Cd4SSe3 [R3m] by Stillinger-Weber (force field) => lowest zone-center optical phonon frequency (negative if imaginary) 51.66 1/cm
tetragonal LuScZnIn intermetallic [I4/mmm], (110) in-plane biaxial strain of +1.5% by GGA-PBEsol => average volume per atom 21.1 A^3/atom
Ti5Mo [P-1] by GGA-PBEsol => lowest zone-center optical phonon frequency (negative if imaginary) 121.8 1/cm
hexagonal MgGeS2 [P63mc] by DFT-LDA => theoretical electronic band gap 1.21 eV
rhombohedral Al2GaB6 (aluminum gallium boride) [R-3m] by r²SCAN => a-axis lattice constant 5.226 angstrom, lattice parameter c 10.02 angstrom, mass density 3.963 g/cc, mean nearest-neighbour (NN) spacing 1.961 angstrom
GeNH6F [R3m] by PBEsol+D3 => theoretical electronic band gap 4.69 eV
YRh2NiB [P4/mmm], -2% uniaxial strain along [100] by r²SCAN (remark: without LO-TO splitting) => highest-frequency Γ mode without LO–TO splitting 578 1/cm
tetragonal Cs2HfBr4I2 [I4/mmm] by r²SCAN => mass density 4.692 g/cc, mean nearest-neighbour (NN) spacing 2.976 angstrom, a-axis lattice constant 8.006 angstrom, lattice parameter c 11.24 angstrom, mean Cs–neighbor distance (12 nearest neighbors) 3.997 angstrom
rhombohedral PbCrF6 (lead chromium fluoride) [R-3] by GGA-PBEsol => electronic density of states near the Fermi level (within about 0.2 eV) 0.866 states/eV per atom, spin polarization ratio near the Fermi energy 100 %, VRH shear modulus G 10.21 GPa, VRH Young's modulus 23.03 GPa, elastic modulus C11 21.24 GPa, elastic modulus C12 -3.44 GPa
Hf2TaC3 [P-3m1] by PET-OMat-S (machine-learned potential) => average volume per atom 12.0 A^3/atom
rhombohedral SrY2P (strontium yttrium phosphide) [R-3m] by HISS+SOC => electronic density of states near the Fermi level (within about 0.2 eV) 0.829 states/eV per atom, mean magnitude of the group velocity on the Fermi surface 2.924 10⁵ m/s
InB4PAs4 [I-4] by RPA@r2SCAN => E_form -0.05 eV per atom
trigonal La3SeS2 [P-3m1] by HISS => electronic density of states near the Fermi level (within about 0.2 eV) 0.453 states/eV per atom
TiMo2SiC4 [P3m1] by r²SCAN => E_form 0.08 eV per atom
trigonal TaV2SiC4 [P3m1], (10-10) in-plane biaxial strain of +2% by r²SCAN => electronic density of states near the Fermi level (within about 0.2 eV) 0.596 states/eV per atom, total energy per atom referenced to zero strain 11.04 meV atom⁻¹, mean in-plane stress σ∥ (positive = tensile) 7.348 GPa
TaRu5Si4 [P4/mmm], at 4 GPa by HSE => electronic density of states near the Fermi level (within about 0.2 eV) 0.288 states/eV per atom
rhombohedral MgCd2ZnS4 (magnesium cadmium zinc sulfide) [R3m] by HSE => theoretical smallest direct gap 2.565 eV
D022 NbPd3 [I4/mmm], (110) in-plane biaxial strain of -0.5% by PET-OMat-S (machine-learned potential) => total energy per atom referenced to zero strain 0.790 meV atom⁻¹, mean in-plane stress σ∥ (positive = tensile) -1.669 GPa
rhombohedral Ta2V3Mn intermetallic [R-3m] by HISS => theoretical electronic band gap 0.00 eV
orthorhombic Sb2GeO5 [Cmc21] by GGA-PBEsol => mean clamped-ion dielectric constant 5.246, long-wavelength index of refraction (isotropic average) 2.291
Sn2GeSi5 [R3m] by r²SCAN (remark: doubtful: the gap is so narrow that the bands may be inverted) => hole conductivity effective mass (directional harmonic mean) 0.145 m_0
monoclinic NiPd3Ag intermetallic [C2/c] by HSE => net spin moment 0.37 μB per atom
monoclinic Ti2Nb2VFe intermetallic [C2/m] by PET-OMat-S (machine-learned potential) => VRH shear modulus G 60.94 GPa, VRH Young's modulus 162.3 GPa, highest phonon frequency at q = 0 for the cell used in the calculation 364.7 1/cm, energy of mixing ΔE_mix (reference states: Ti2V3Fe and Ti2Nb3Fe, both in space group R-3m) 19.26 meV atom⁻¹, ν_VRH 0.332, vL (polycrystal) 6.048 km/s
tetragonal BaSnN2 (barium tin nitride) [P4/nmm] by PET-MAD-S 1.6 (machine-learned potential) (remark: without LO-TO splitting) => highest-frequency Γ mode without LO–TO splitting 644 1/cm
CrB-type NbB by GGA-PBEsol => E_form -0.85 eV per atom
Co3Pt [Pm-3m] by MS-B86bl => E_form -0.14 eV per atom
rhombohedral CuSCO3F3 [R-3] by r2SCAN+D3(BJ) => E_form -1.31 eV per atom
Al4NAs3 [Amm2], +3% biaxial strain in the (010) plane, other dimensions held by GGA-PBEsol => lowest zone-center optical phonon frequency (negative if imaginary) -107.2 1/cm
InGa3N3As [Cm], +2% biaxial strain in the (010) plane by GGA-PBEsol => theoretical electronic band gap 0.00 eV
cubic ZnO2 (zinc oxide) [Pa-3], (001) in-plane biaxial strain of +3% by GGA-PBEsol => theoretical electronic band gap 2.05 eV; vs measured: ZnO2 (Pa-3): band gap = 4.6 eV (nanostructure, optical absorption)
TiGe [P63/mmc] by GGA-PBEsol => average volume per atom 17.4 A^3/atom
rhombohedral La2Al2S (lanthanum aluminum sulfide) [R-3m] by HSE => elastic modulus C33 89.41 GPa, elastic modulus C44 55.25 GPa, ν_VRH 0.213, vL (polycrystal) 5.332 km/s, transverse acoustic velocity vT in polycrystalline form 3.220 km/s, θD from the mean sound velocity 360.4 K